First-principles data

DFT (PBEsol) gives aluminum trihydride (R-3c) (remark: doubtful) an isotropic Poisson ratio (VRH) of 0.060.
DFT (PBEsol) gives zinc-blende HfC (F-43m) an isotropic Poisson ratio (VRH) of 0.433. When HfC (Fm-3m) is measured, the Poisson's ratio is 0.166 (polycrystal, 95% dense, 298 K).
DFT (PBEsol) predicts that CsCl-type rubidium iodide has an isotropic Poisson ratio (VRH) of 0.261, a longitudinal sound speed in the polycrystalline material of 2.382 km s⁻¹, a polycrystalline shear wave velocity of 1.354 km s⁻¹ and a Debye temperature derived from elastic moduli of 129.6 K. When RbI (Fm-3m) is measured, the longitudinal speed of sound is 2.245 km/s (298 K) and the transverse speed of sound is 1.198 km/s (298 K). When RbI (NaCl type, Fm-3m) is measured, the Debye temperature is 115 K. When RbI (rock salt, Fm-3m) is measured, the Poisson's ratio is 0.303 (298 K, Hill average of measured single-crystal constants, ultrasonic pulse).
DFT (LDA) predicts that rock salt caesium hydride (Fm-3m) has an isotropic Poisson ratio (VRH) of 0.228, a longitudinal sound speed in the polycrystalline material of 2.399 km s⁻¹, a polycrystalline shear wave velocity of 1.424 km s⁻¹ and a Debye temperature derived from elastic moduli of 154.3 K.
DFT (LDA) gives fluorite-type strontium dichloride (at p = 1.5 GPa) an isotropic Poisson ratio (VRH) of 0.344, a longitudinal sound speed in the polycrystalline material of 4.642 km s⁻¹, a polycrystalline shear wave velocity of 2.265 km s⁻¹ and a Debye temperature derived from elastic moduli of 257.8 K. Experiment gives SrCl2 (Fm-3m) at ambient pressure a transverse speed of sound of 2.25 km/s (195 K, orientational average). Experiment gives SrCl2 (fluorite, Fm-3m) at ambient pressure a Poisson's ratio of 0.328 (300 K, Hill average from single-crystal constants, resonance), a longitudinal speed of sound of 4.152 km/s (300 K, isotropic Hill average from single-crystal constants, pulse ultrasonic elastic constants) and a Debye temperature of 235.7 K (single crystal, 300 K, from elastic constants, isotropic Hill average from single-crystal elastic constants, ultrasonic pulse).
PET-OMAD-S (machine-learned potential) gives rock-salt AgBr (Fm-3m) an isotropic Poisson ratio (VRH) of 0.413, a longitudinal sound speed in the polycrystalline material of 3.044 km s⁻¹, a polycrystalline shear wave velocity of 1.172 km s⁻¹ and a Debye temperature derived from elastic moduli of 139.4 K. Experimentally, it has a Poisson's ratio of 0.401 (isotropic-solid value), a longitudinal speed of sound of 2.9 km/s and a Debye temperature of 144 K (298 K, calorimetric, room temperature fit).
DFT (PBEsol) predicts that zinc blende ZnSe (F-43m) has an isotropic Poisson ratio (VRH) of 0.310, a longitudinal sound speed in the polycrystalline material of 4.404 km s⁻¹, a polycrystalline shear wave velocity of 2.312 km s⁻¹ and a Debye temperature derived from elastic moduli of 273.5 K. Experiment gives it a Poisson's ratio of 0.28 (zinc blende), a longitudinal speed of sound of 4.27 km/s (298 K), a transverse speed of sound of 2.46 km/s and a Debye temperature of 270 K (cubic, single crystal).
DFT (PBEsol) predicts that rock salt magnesium selenide (Fm-3m) (at p = 6 GPa) has an isotropic Poisson ratio (VRH) of 0.245, a longitudinal sound speed in the polycrystalline material of 5.936 km s⁻¹, a polycrystalline shear wave velocity of 3.451 km s⁻¹ and a Debye temperature derived from elastic moduli of 429.4 K.